Simulation summary

According to r²SCAN, indium replacing tin (In_Sn) in ordered Ti₂CGe₀.₅Sn₀.₅ (P6̄m2) (1 in every 4 substituted) has a substitutional energy of -0.11 eV.

According to BEEF-vdW, the neutral scandium vacancy (V_Sc) in AgPd₂Sc₂ (P4/mbm) (30-atom cell, μ_i = μ_i(pure element)) (remark: doubtful: it includes the strain energy of another functional's geometry) has a defect formation energy of 1.83 eV.

At the HSE06+D3(BJ) level, an isolated sheet of Bi₂Sb₄S₄Te₅ (Cm) (thickness of 2 layers) (remark: doubtful) shows a conduction band minimum below the vacuum level of 4.55 eV.

According to r²SCAN, ZnBaS₂ (P4₂/m) has a G_VRH of 14.95 GPa, a Young's modulus (Voigt–Reuss–Hill average) of 38.48 GPa, a single-crystal elastic constant C11 of 48.01 GPa, a single-crystal elastic constant C12 of 12.99 GPa, a single-crystal elastic constant C13 of 22.80 GPa and a single-crystal elastic constant C33 of 63.66 GPa.

According to r2SCAN+D3(BJ), an isolated sheet of PtSn₂S₆ (C2/m) (thickness of 2 layers) has an ionization potential (IP) of 6.61 eV.

At the WC level, WAl5 (P6322) shows an average DOS within approximately ±0.4 eV of the Fermi level of 0.178 states/eV per atom.

According to GGA-PBEsol, dicobalt boride (Co₂B) (I4/mcm) has a lattice parameter a of 4.902 Å, a c of 4.185 Å, a crystallographic density D_x of 8.499 g cm⁻³, an average nearest-neighbor distance ⟨d_NN⟩ of 2.101 Å and a minimum distance between any two atoms of 2.092 Å. As measured, it has a = 4.997, c = 4.213 Å (tetragonal I4/mcm, 0 K) and a density of 8100 kg/m³, or 8.1 g/cm³.

At the DFT-LDA level, AlWO₄ (C2/m) shows a theoretical width of the largest electronic gap close to E_F of 1.054 eV and a theoretical energy separation between the highest filled and lowest empty states of 1.054 eV.

According to r²SCAN, a neutral Pb vacancy (site 2 of 3) in Pb6S5Te (P-3m1) (36-atom cell) has an average outward movement of the atoms coordinating the defect site of 0.158 Å and a max. displacement of host atoms of 0.167 Å.

At the HSE level, the Ag₈Y (110) surface (I4/mmm) (film thickness 6.2 Å) shows a theoretical E_g of 0.00 eV.

According to mBEEF, the Sn₂Al₃FeY₃ (101̄0) surface (P6̄2m) (film thickness 18.6 Å) (remark: doubtful: it includes the strain energy of another functional's geometry) has a γ_surf of 1.12 J/m2.

At the r²SCAN level, the neutral ruthenium vacancy (V_Ru) in PtRu (R3̄m) (platinum-rich, 32 atoms/cell) shows a defect formation energy of 1.29 eV.

At the r²SCAN level, oxygen replacing carbon (O_C) in tetragonal yttrium dicarbide (I4/mmm) (1 in every 16 substituted) shows a lattice parameter a of 3.681 Å, a c of 6.180 Å and a relative change in volume per atom of -0.001 %.

According to BEEF-vdW, the (100) surface of TaRhSi (Pnma) (9.5 Å film) has an average DOS within approximately ±0.2 eV of the Fermi level of 0.423 states/eV per atom.

At the r2SCAN+rVV10 level, antimony replacing tellurium (Sb_Te) (site 1 of 3) in ordered MoVS₂.₅Te₁.₅ (P3m1) (1 in every 9 substituted) shows a substitutional energy of 0.84 eV.

At the HSE level, Ta₂AlScO₈ (P1) shows a theoretical E_g of 4.66 eV.

At the r2SCAN+SOC level, ZnPtCu₃ (C2/c) (remark: doubtful: it includes the strain energy of another functional's geometry) shows a ΔE_f of -0.19 eV/atom.

At the r2SCAN+D3(BJ) level, niobium replacing tantalum (Nb_Ta) in Pt₃Ta₂S₂Se₈ (P1̄) (1 in every 4 substituted) shows a lattice parameter a of 3.594 Å, a length of lattice vector b of 8.359 Å, a c of 11.27 Å, a mean dopant–neighbour distance over the 6 closest atoms of 2.638 Å and a relative change in volume per atom of 0.343 %.

At the HSE level, Cu₂K₂Cs₈O₄TeS (I4/mmm) shows a ΔH_mix relative to Cs₄KCuO₂Te (P4/mmm) and Cs₄KCuO₂S (P4/mmm) of -0.587 meV atom⁻¹.

At the PET-OMAD-S (machine-learned potential) level, MgSc2Ir (P4/mmm) (remark: doubtful: it relaxed to a cell whose proportions differ from the given one's by over 8%; without LO-TO splitting) shows a highest optical phonon frequency at Γ of 250 cm^-1.

At the HSE level, a (101) surface slab of Mo₄VSi₃ (film thickness ~11 Å, plane indexed on the ordered lattice, Nb replacing the outermost Mo atoms) shows a workfunction of 3.92 eV.

At the GGA-PBEsol level, phosphorus replacing tellurium (P_Te) in Sn₃AsTe₂ (P1̄) (1 in every 12 substituted) shows a lattice parameter a of 6.007 Å, a length of lattice vector b of 7.480 Å, a c of 8.479 Å, a mean dopant–neighbour distance over the 6 closest atoms of 2.852 Å and a relative change in volume per atom of -2.101 %.

According to PBEsol+DMFT, the Al₂CuCoRu₂ (110) surface (P4/mmm) (film thickness 4.1 Å) has a largest screened d-shell local moment in the paramagnetic phase of 0.648 Bohr magnetons, a largest instantaneous d-shell magnetic moment of 1.548 Bohr magnetons and a quasiparticle mass enhancement factor m*/m_b of 1.681.

At the r2SCAN+D3(BJ) level, ordered Hf₀.₄Zr₀.₂Ti₀.₄S₂ (C2/m) shows an average layer spacing d_avg of 5.783 Å.

At the GGA-PBEsol level, silicon replacing aluminum (Si_Al) (9-fold site) in Al₅NiLa₃ (P31m) (1 in every 15 substituted) shows an average DOS within approximately ±0.4 eV of the Fermi level of 0.668 states/eV per atom.

According to r²SCAN, Cu₃BiY₂O₆ (C2/m) has a theoretical E_g of 2.58 eV.

According to GGA-PBEsol, the wolframite-type iron(II) molybdate (110) surface (film thickness 10.7 Å) has an average DOS within approximately ±0.2 eV of the Fermi level of 0.473 states/eV per atom, a spin polarisation in the vicinity of the Fermi level of -91.54 % and a maximum local spin moment of 3.337 Bohr magnetons.

At the MACE-MPA-0 (machine-learned potential) level, IrKTeSe (C2/m) shows a volume of 26.0 Å³/atom.

At the HISS level, zinc replacing silicon (Zn_Si) (4-fold site) in NiCoMo₂Si₂ (R3m) (1 in every 8 substituted) (remark: doubtful: the k-mesh, or the interpolation on it, may be too coarse) shows an average DOS within approximately ±0.4 eV of the Fermi level of 0.665 states/eV per atom.

According to N12, the (10-11) surface of Ta3Mo4 (R-3m) (11.4 Å film) (remark: doubtful: it includes the strain energy of another functional's geometry) has a γ_surf of 3.50 J/m2.

At the HSE level, the ZnAgAu₂ (112̄0) surface (R3̄m) (film thickness 4.3 Å) shows a workfunction of 4.36 eV.

According to r²SCAN, the AuLa₂Ge (110) surface (Fm3̄m) (film thickness 10.5 Å) has an average nearest-neighbor distance ⟨d_NN⟩ of 3.125 Å, a film thickness measured between the outermost atomic centers of 8.040 Å and a minimum distance between any two atoms of 3.046 Å.